DFT results

Within DFT-PBE, orthorhombic cadmium metasilicate (Pmn2₁) (under an applied pressure of 2 GPa) is found to have a volume of 12.7 Å3/atom. Measurements on CdSiO3 (P21/c) at ambient pressure find a volume of 12.62 Å³/atom (293 K, diffraction).